Calculated properties

the study of a defect (r2SCAN, against HSE06's band edges) gives an arsenic-on-silicon substitution in tetragonal ordered Mg0.5Cd0.5SiP2 (space group I-4, tetragonal) a defect formation energy (DFE) with EF at the center of the band gap, under defect-favoring growth conditions of 1.10 eV and a formation energy of the defect on its preferred site (Fermi level at midgap, most favourable chemical potentials) of 1.10 eV.
r²SCAN gives interstitial P in Mn3C2 (space group R-3c) a change in total cell magnetisation on addition of one phosphorus atom of -1.46 μ_B.
optB86b-vdW gives the (0001) face of trigonal AuPd2Te6 (space group P-31m, trigonal) a surface energy per unit area of 0.42 J/m2.
r2SCAN+rVV10 predicts that the (01-12) face of rhombohedral PbAgBr3 (space group R3c, rhombohedral) has a surface energy per unit area of 0.25 J/m2.
r²SCAN predicts that cubic Be15Ni8Hf6 (space group Fm-3m, cubic) has a rigidity modulus of 106 GPa and a Young's modulus of 260 GPa.
r²SCAN gives the (201) face of monoclinic VNb2C2 (space group C2/m, monoclinic) an E_vac − EF of 3.41 eV.
r2SCAN+rVV10 gives the (310) face of tetragonal Ga2CaTe4 (space group I422, tetragonal) a surface energy per unit area of 0.45 J/m2.
r²SCAN predicts that NaAlTi3O8 (space group Cm) has a rigidity modulus of 87 GPa and a Young's modulus of 227 GPa.
r2SCAN+rVV10 gives CsLuZnS3 (space group Cmcm) a density ρ of 5.03 g/cc, an energy relative to competing phases of -24 meV per atom and a cohesive energy per atom of 4.48 eV per atom.
r2SCAN+U predicts that monoclinic MoP2O7 (space group C2, monoclinic) has a density ρ of 3.71 g/cc and an energy relative to competing phases of 20 meV per atom.
the study of adsorption in HSE06 (starting from r2SCAN+rVV10's structures) gives the (010) face of orthorhombic Be2MgSe3 (space group Cmc21, orthorhombic) a DFT-HSE06 adsorption energy of atomic oxygen of 1.43 eV, a DFT-HSE06 adsorption energy of atomic sulfur of 0.49 eV and a difference in adsorption energies (O minus S) at the HSE06 level of 0.94 eV.
HSE gives rhombohedral SnInTe (space group R-3m, rhombohedral) a calculated energy gap of 0.33 eV.
HSEsol predicts that LiSr4B3N6 (space group Im-3m) has a volume per atom of 14.3 Å³/atom. In the lab, it shows a volume of 14.80 Å³/atom (diffraction).
HSE06+D3 predicts that rhombohedral titanium disulphide (TiS2) (space group R-3m, rhombohedral) has a calculated energy gap of 0.42 eV. In the lab, TiS2 (P-3m1) shows a band gap of 0.3 eV (give or take 0.1, an indirect gap, at an unstated temperature, by angle-resolved photoemission, on a nearly stoichiometric sample).
GGA-PBEsol predicts that Zr3P (space group P42/n) has a density ρ of 6.65 g/cc, an energy relative to competing phases of -65 meV per atom and a N(EF) of 0.80 per eV per atom.
r²SCAN predicts that the (10-12) face of hexagonal InPt2Tb (space group P63/mmc, hexagonal) has a non-dissociative H2O adsorption energy with the r2SCAN functional of -1.03 eV.
optB86b-vdW predicts that SnGe2As3 (space group C2/m) has a volume per atom of 24.9 Å³/atom.
r2SCAN+rVV10 predicts that cubic In5Bi3Se12 (space group Ia-3d, cubic) has a volume per atom of 27.9 Å³/atom.
r2SCAN, against HSE06's band edges gives a manganese-on-indium substitution in cubic indium monophosphide (space group F-43m, cubic) a defect acceptor level above the valence band edge of 0.25 eV and a deepest defect transition level, from the nearer of the VBM and CBM of 0.25 eV.
r2SCAN+rVV10 predicts that hcp Hf (space group P63/mmc) (no spin) has a volume per atom of 22.1 Å³/atom. When Hf (P63/mmc) is measured, the volume is 22.38 Å³/atom (diffraction).
RPBE predicts that the (10-10) face of hexagonal Hf2SiC (space group P63/mmc, hexagonal) (remark: on (10−10), nearest to C and Si) has a ΔE‡(N2* dissociation, RPBE) of 1.51 eV, a DFT-RPBE N2 dissociation barrier starting from the gas-phase molecule of 0.94 eV, a dissociative chemisorption energy of N2 with fragments on neighbouring sites at the RPBE level of -1.06 eV and a RPBE transition-state energy for N2 dissociation of 0.938 eV.
HSE predicts that monoclinic diarsenic trioxide (As2O3) (space group P21, monoclinic) has a calculated energy gap of 4.61 eV. In the lab, As2O3 (phase not stated) shows a band gap of 4.0 eV (approximate value).
r2SCAN+rVV10 gives the (10-10) surface of MgZnSeS (space group P3m1) a surface energy per unit area of 0.62 J/m2.
r²SCAN gives the (10-1) face of monoclinic HgNaGe (space group P21/c, monoclinic) an E_vac − EF of 3.57 eV.